Computed values

Ba1 In1 Pd1 Rh1 Sn1(103) [P4/nmm, #129] | r²SCAN | electron work function 3.5 eV
Ge3 Nb4(110) [I$\bar{4}$3d, #220] | GGA-PBEsol | electron work function 3.8 eV
Magnéli phase Ti$_{8}$O$_{15}$(1$\bar{1}$0) | r²SCAN | electron work function 4.2 eV
alpha-RhBi$_{2}$(010) | r2SCAN+rVV10 | electron work function 4.4 eV
Pd6 Si1 Sr2(111) [Fm$\bar{3}$m, #225] | r²SCAN | electron work function 3.8 eV
HfSi (hafnium monosilicide) [Cmcm, #63], (001) slab | GGA-PBEsol | electron work function 3.8 eV
Ge3 Nb5 Ni1(0001) [P6$_{3}$/mcm, #193] | r²SCAN | electron work function 3.8 eV
SmPd2Pb [Fm-3m], (210) surface | r²SCAN | electron work function 3.5 eV
hcp copper(10$\bar{1}$0) | r²SCAN | electron work function 4.7 eV [experiment: Cu (fcc, Fm-3m): work function 4.65 eV (polycrystal, photoelectric)]
N3 Sc1 Ti5(010) [Pmn2$_{1}$, #31] | r²SCAN | electron work function 3.3 eV
Ac3O4 [P-3m1], (0001) surface | GGA-PBEsol | electron work function 3.2 eV
B8 V3(0001) [P6/mmm, #191] | GGA-PBEsol | electron work function 6.4 eV
Al2 Fe1 Os1 Ta2(101) [Cmcm, #63] | r²SCAN | electron work function 4.4 eV
HfTa2C2 [Immm], (103) surface | r²SCAN | electron work function 3.9 eV
N1 Nb2 Zn1(010) [Cmcm, #63] | r²SCAN | electron work function 4.9 eV
Li1 Os5 Ta4(101) [C2/m, #12] | r²SCAN | electron work function 4.8 eV
Ir2 Ru1 Zn9(10$\bar{1}$2) [P$\bar{3}$m1, #164] | r²SCAN | electron work function 4.0 eV
MnP-type iridium monosilicide(010) | r²SCAN | electron work function 4.9 eV [experiment: IrSi (Pnma): work function 5.08 eV (photoemission in UHV)]
Ag2 Sb2 Y5(100) [Cmce, #64] | r2SCAN+rVV10 | electron work function 4.2 eV
Ga3 Hg2 La1(150) [Cmcm, #63] | r²SCAN | electron work function 4.0 eV
C1 Mo6 Ni6(111) [Fd$\bar{3}$m, #227], no spin | r²SCAN | electron work function 4.5 eV
Ni2 P4 Rb1(321) [I4/mmm, #139], no spin | GGA-PBEsol | electron work function 3.6 eV
Fe3 Ni1 Zr2(11$\bar{2}$3) [R$\bar{3}$m, #166] | r²SCAN | electron work function 3.9 eV
K3Pd8Hg [P3m1], (11-20) surface | r²SCAN | electron work function 3.3 eV
LaAl$_{3}$ (lanthanum trialuminide) [Cmcm, #63], (150) slab | r²SCAN | electron work function 3.9 eV
BaPd5 [P6/mmm], (10-10) surface | r²SCAN | electron work function 2.8 eV
Pt2 Ta1 W1(001) [P4/mmm, #123] | r²SCAN | electron work function 4.5 eV
N5 Ti4(100) [P$\bar{1}$, #2] | r²SCAN | electron work function 3.8 eV
Mo1 W1 Zr1(101) [Imma, #74] | r²SCAN | electron work function 3.1 eV
CaRu2B2 [Fddd], (101) surface | r²SCAN | electron work function 3.4 eV
Sc5Zr2Ta3Os10 [C2/m], (101) surface | r²SCAN | electron work function 3.8 eV
tau1-Fe$_{3}$Al$_{3}$Si$_{2}$(011) | r²SCAN | electron work function 4.6 eV